Ru4Ge3C (space group R3, rhombohedral), +1.5% axial strain along [0001] at fixed cross-section
functional: PET-OMat-S (machine-learned potential)
remark: without LO-TO splitting
maximum zone-center phonon frequency (no LO-TO splitting): 534 cm-1

HfPtSi (space group Pnma), +1.5% biaxial strain in the (001) plane
functional: DFT-PBEsol
lowest zone-center optical phonon frequency (negative if imaginary): 70.71 cm-1

Cs2Ag2SiGeO6 (space group C2)
functional: MACE-MPA-0+D3(BJ) (machine-learned potential)
V/N: 18.1 Å³ per atom

TiS2, sheet
functional: DFT-PBEsol
lowest zone-center optical phonon frequency (negative if imaginary): 181.0 cm-1

IrPdSi2 (space group Pmn21)
functional: SevenNet-0 (machine-learned potential)
remark: doubtful: it relaxed to a cell whose proportions differ from the given one's by over 8%; without LO-TO splitting
maximum zone-center phonon frequency (no LO-TO splitting): 327 cm-1

Mo3ReS4Se4 (space group P3m1), at 4 GPa
functional: PBE+D3(BJ)
theoretical band gap E_g: 0.00 eV

MoSiC2 (space group P63mc, hexagonal)
functional: DFT (r2SCAN)
density of electronic states g(E) within roughly 0.2 eV on either side of the Fermi level: 0.407 states/eV per atom

alpha-Ga2O3 (space group R-3c), -1.6% biaxial strain in the (0001) plane
functional: DFT-PBEsol
a: 4.926 Å
c-axis length: 13.63 Å
D_calc: 6.522 g/cm³
average nearest-neighbor distance: 1.916 Å
shortest center-to-vertex distance in the O coordination polyhedron: 1.916 Å
distance from O to its farthest first-shell neighbor: 2.067 Å
lab value: unstrained Ga2O3 (corundum, R-3c): a = 4.982, c = 13.439 Å; unstrained Ga2O3 (α, R-3c): density = 6480 kg/m³

Mg3Y2As4 (space group P-43m, cubic)
functional: MACE-MPA-0 (machine-learned potential)
formation energy per atom: -0.70 eV atom⁻¹

Pb2AlTaO6 (space group Fm-3m, cubic)
functional: DFT-PBE
bulk elastic modulus: 172 GPa

PbC7 (space group P-6m2, hexagonal)
functional: PBE+D3(BJ)
V/N: 12.9 Å³ per atom

ordered Mg0.5Zn0.5O (space group C2/m, monoclinic), at 7.5 GPa
functional: r2SCAN+D3(BJ)-ATM
V/N: 9.1 Å³ per atom

In3GaN4 (space group Pm)
functional: GFN1-xTB (tight binding)
V/N: 16.1 Å³ per atom

W3SnS5Se3 (space group P3m1, trigonal), -4.5% axial strain along [11-20] at fixed cross-section
functional: PBE+D3(BJ)
average nearest-neighbor distance: 2.482 Å
shortest center-to-vertex distance in the W coordination polyhedron: 2.403 Å
distance from W to its farthest first-shell neighbor: 2.536 Å

aluminium nitride (AlN) (space group P63/mmc, hexagonal)
functional: PET-OMAD-S (machine-learned potential)
remark: doubtful: it includes the strain energy of another functional's geometry
formation energy per atom: -0.91 eV atom⁻¹
lab value: AlN (P63mc): formation enthalpy = -80 kcal/mol (291 K)

wurtzite lithium iodide
functional: DFT-PBEsol
V/N: 31.8 Å³ per atom
lab value: LiI (Fm-3m): volume = 27.00 Å³/atom (diffraction)

AgInClBr (space group Amm2, orthorhombic)
functional: LDA (VWN)
remark: doubtful
harmonic mean of the directional hole effective masses: 0.749 mₑ

HfSiCSn (space group P3m1, trigonal)
functional: MACE-MPA-0 (machine-learned potential)
formation energy per atom: 0.33 eV atom⁻¹

PbGe3 (space group P3m1)
functional: DFT (LDA)
remark: doubtful: differences from other cells or methods may come from unequal k-meshes, smearings or other settings; without LO-TO splitting
maximum zone-center phonon frequency (no LO-TO splitting): 262 cm-1

Sr2ZrHfO6 (space group Amm2, orthorhombic), at 4 GPa
functional: AM05
m_e*: 0.53 mₑ

ordered GaSe0.25S0.75 (space group P3m1, trigonal), biaxially strained by +1.5% in the (0001) plane, cell otherwise fixed
functional: PBE+D3(BJ)
remark: without LO-TO splitting
maximum zone-center phonon frequency (no LO-TO splitting): 339 cm-1

HfZrNb2N4 (space group Pmm2, orthorhombic), biaxially strained by +2% in the (001) plane, cell otherwise fixed
functional: DFT-PBEsol
density of electronic states g(E) within roughly 0.2 eV on either side of the Fermi level: 0.441 states/eV per atom
strain energy: 18.84 meV atom⁻¹
average in-plane stress (σ_xx + σ_yy)/2 (tensile > 0): 13.41 GPa

LaMn4Zn8 (space group I4/mmm, tetragonal)
functional: PW91
density of electronic states g(E) within roughly 0.4 eV on either side of the Fermi level: 0.858 states/eV per atom
spin polarization near the Fermi level: -29.88 %
largest on-site spin moment: 2.623 μB

NiAs-type nickel monotelluride (space group P63/mmc, hexagonal), -1.5% (0001) biaxial strain
functional: DFT (LDA)
theoretical band gap E_g: 0.00 eV